{"compound": "(100)-oriented tetragonal LiCu₃ surface", "space_group": "I4/mmm, no. 139", "system": "film 9.1 angstroms in thickness", "method": "PBEsol+D3(BJ)", "E_vac − EF [eV]": 3.87}
{"compound": "(100)-oriented monoclinic Na₄PdPtAs₄ surface", "space_group": "C2/m, no. 12", "system": "film 13.6 angstroms in thickness", "method": "PW91", "E_vac − EF [eV]": 2.16}
{"compound": "TiVSi4", "space_group": "Amm2", "system": "(010) surface, 6.9 Å film", "method": "optB88-vdW", "E_vac − EF [eV]": 4.80}
{"compound": "(100)-oriented orthorhombic PtNiSi₂ surface", "space_group": "Pmn2₁, no. 31", "system": "film 7.0 angstroms in thickness", "method": "LDA", "E_vac − EF [eV]": 4.94}
{"compound": "(001)-oriented tetragonal In surface", "space_group": "I4/mmm, no. 139", "system": "film 6.7 angstroms in thickness", "method": "r2SCAN", "remark": "doubtful", "E_vac − EF [eV]": 4.27, "expt.": "In (tetragonal, I4/mmm): work function = 4.12 eV"}
{"compound": "orthorhombic OsB2", "space_group": "Pmmn", "system": "(100) surface, 7.2 Å film", "method": "PBEsol", "E_vac − EF [eV]": 5.22}
{"compound": "rhombohedral TaS₂", "space_group": "R3̄m, no. 166", "system": "2D sheet, N = 3 layers", "method": "vdW-DF2", "E_vac − EF [eV]": 5.49, "expt.": "TaS2 (P63/mmc): work function = 5.6 eV"}
{"compound": "(010)-oriented Ga-I surface", "system": "film 3.9 angstroms in thickness", "method": "r2SCAN", "E_vac − EF [eV]": 4.18, "expt.": "Ga (Cmce): work function = 4.19 eV"}
{"compound": "(010)-oriented monoclinic PdSeS surface", "space_group": "P2₁/c, no. 14", "system": "film 11.4 angstroms in thickness", "method": "SCAN", "E_vac − EF [eV]": 4.80}
{"compound": "W2GeSi3", "space_group": "Cmmm", "system": "(010) surface, 4.0 Å film", "method": "r2SCAN+SOC", "E_vac − EF [eV]": 4.54}
{"compound": "(110)-oriented cubic Mn surface", "space_group": "Fm3̄m, no. 225", "system": "film 13.5 angstroms in thickness", "method": "PBEsol", "remark": "doubtful", "E_vac − EF [eV]": 4.45, "expt.": "Mn (I-43m): work function = 3.8 eV (photoelectric)"}
{"compound": "(001)-oriented bcc Ta surface", "system": "film 6.6 angstroms in thickness", "method": "PBE", "E_vac − EF [eV]": 3.87, "expt.": "work function = 4.15 eV (single crystal, (001) face)"}
{"compound": "WMo", "space_group": "Cmmm", "system": "(010) surface, 13.5 Å film", "method": "PBE", "E_vac − EF [eV]": 4.68}
{"compound": "(0001)-oriented 2H-Au surface", "system": "film 7.2 angstroms in thickness", "method": "PBEsol", "E_vac − EF [eV]": 5.33, "expt.": "Au (Fm-3m): work function = 5.1 eV (approximate value)"}
{"compound": "TiPtSe₂Te₂", "system": "Cl_{Te} (next to 3 Ti) in a sheet, on 1 of 8 sublattice sites", "method": "r2SCAN", "remark": "doubtful", "E_vac − EF [eV]": 5.14}
{"compound": "CaPd₂As₂", "system": "(100)-oriented film, ~9 Å thick, indexed on the ordered crystal's axes, outermost As replaced by Sb", "method": "r2SCAN", "E_vac − EF [eV]": 4.28}
{"compound": "(112̄0)-oriented NiAs-type PtBi surface", "space_group": "P6₃/mmc, no. 194", "system": "film 4.4 angstroms in thickness", "method": "r2SCAN", "E_vac − EF [eV]": 3.63}
{"compound": "(0001)-oriented hexagonal close-packed Ru surface", "system": "film 8.6 angstroms in thickness", "method": "PBEsol", "E_vac − EF [eV]": 5.24, "expt.": "work function = 5.51 eV ((0001) face)"}
{"compound": "tetrataenite (NiFe)", "system": "(110) slab, film 5.3 angstroms in thickness", "method": "PBE", "E_vac − EF [eV]": 4.64}
{"compound": "tetragonal CuSnO₂", "space_group": "P4mm, no. 99", "system": "2D sheet, N = 2 layers", "method": "rev-vdW-DF2", "remark": "doubtful", "E_vac − EF [eV]": 5.41}
{"compound": "monoclinic ZrTi₂SnTe₈", "space_group": "P2/m, no. 10", "system": "2D sheet, N = 2 layers", "method": "r2SCAN", "E_vac − EF [eV]": 5.09}
{"compound": "(101̄0)-oriented hexagonal TiCrP surface", "space_group": "P6̄2m, no. 189", "system": "film 16.6 angstroms in thickness", "method": "PBE", "remark": "doubtful", "E_vac − EF [eV]": 4.01}
{"compound": "(101̄0)-oriented hexagonal Na₂LiSn surface", "space_group": "P6₃/mmc, no. 194", "system": "film 4.3 angstroms in thickness", "method": "LDA", "E_vac − EF [eV]": 2.41}
{"compound": "NiCdSn₂", "system": "(101̄0)-oriented film, ~7 Å thick, indexed on the ordered crystal's axes, outermost Sn replaced by Pb", "method": "PBE", "E_vac − EF [eV]": 3.88}
{"compound": "Ti2VCN2", "space_group": "P3m1", "system": "(11-20) surface, 8.9 Å film", "method": "LDA", "E_vac − EF [eV]": 3.88}
{"compound": "(100)-oriented tetragonal Pd₄S surface", "space_group": "P4̄2₁c, no. 114", "system": "film 5.2 angstroms in thickness", "method": "vdW-DF-cx", "E_vac − EF [eV]": 5.16}
{"compound": "CrCo", "system": "(110) film, about 9 Å thick ({100} on the underlying cubic axes), with Mn for the outermost Cr", "method": "PBE", "remark": "doubtful", "E_vac − EF [eV]": 4.20}
{"compound": "(001)-oriented orthorhombic PdSi surface", "space_group": "Pmmn, no. 59", "system": "film 15.0 angstroms in thickness", "method": "PBEsol", "E_vac − EF [eV]": 4.23}
{"compound": "NbSiC₂", "system": "(112̄0)-oriented film, thickness ≈ 8 Å, W substituted for the outermost Nb", "method": "PBEsol", "E_vac − EF [eV]": 4.70}
{"compound": "ZrWSi", "space_group": "Ima2", "system": "(010) surface, 9.4 Å film", "method": "PW91", "E_vac − EF [eV]": 3.08}
{"compound": "TaP", "space_group": "I41md", "system": "(110) surface, 5.9 Å film", "method": "PBEsol", "E_vac − EF [eV]": 3.97}
{"compound": "ZrGa2", "space_group": "Cmmm", "system": "(010) surface, 13.0 Å film", "method": "vdW-DF-C09", "E_vac − EF [eV]": 3.74}